Computed values

Compound  Symmetry  System  Theory  Remark  Result  experiment
ThCr2Si2-type BaRh2As2  I4/mmm  +1% uniaxial strain along [100]  GGA-PBEsol  -  calculated band gap 0.0 eV  -
InScO3  No. 161  -  GGA-PBE  -  density 5.490 g/cm3; mean nearest-neighbour distance 2.091 Å; a-axis lattice constant 5.459 Å; lattice parameter c 14.61 Å; average Sc-site bond length (6 nearest neighbors) 2.147 Å  -
La2O3  No. 191  started as P-62m  r2SCANh+D4  -  calculated direct gap E_g,dir 3.159 eV  La2O3 (C-form, Ia-3): optical gap 5.6 eV (film, onset of strong absorption, UV absorption edge)
ordered AlP0.25Sb0.25As0.5  No. 82  +1.6% biaxial strain in the (110) plane  r²SCAN  -  out-of-plane strain ε_⊥ for the (110) orientation -0.877 %  -
ordered CGe0.6Si0.4  No. 8  -  GFN1-xTB (tight binding)  without LO-TO splitting  top zone-centre optical mode 908 cm^-1  -
Sn2GeSiO8  P2/m  +2.25% biaxial strain in the (001) plane  GGA-PBE  -  conduction-band effective mass 0.19 m₀  -
In2GaPSb2  No. 119  +2% uniaxial strain along [001], other dimensions held  PET-OMAD-S (machine-learned potential)  -  minimum optical phonon frequency ω_min at the Γ point (imaginary modes negative) 47.10 cm^-1  -
Co2CS  Pmn21  -  revPBE  doubtful: it includes the strain energy of another functional's geometry  formation energy from the elements 0.2 eV atom⁻¹  -
Ni3Si  No. 221  -  GGA-PBEsol  without LO-TO splitting  top zone-centre optical mode 337 cm^-1  -
ordered CdI1.5Cl0.5  No. 166  +1.6% biaxial strain in the (0001) plane, other dimensions held  r2SCAN+D3(BJ)  -  conduction-band effective mass 0.47 m₀  -
ordered NiGe0.25Si0.75  No. 4  at 2 GPa  r²SCAN  -  atomic volume 12 Å³ per atom  -
rock-salt RbBr  Fm-3m  -  SevenNet-0+D3(BJ) (machine-learned potential)  -  atomic volume 41 Å³ per atom  volume 40.65 Å³/atom (diffraction)
MgGeN2  No. 156  -  r²SCAN  doubtful  direction-averaged hole mass m_h (harmonic mean) 0.540 m₀  -
GaB3PSb2As  No. 6  -  DFT-LDA  -  formation energy from the elements 0.2 eV atom⁻¹  -
ZrVN2  No. 187  -  MACE-MPA-0 (machine-learned potential)  -  atomic volume 10 Å³ per atom  -
Ba2Ca3Co2Sb6  No. 55  -  GGA-PBE  -  net magnetization 0.2 μ_B/atom  -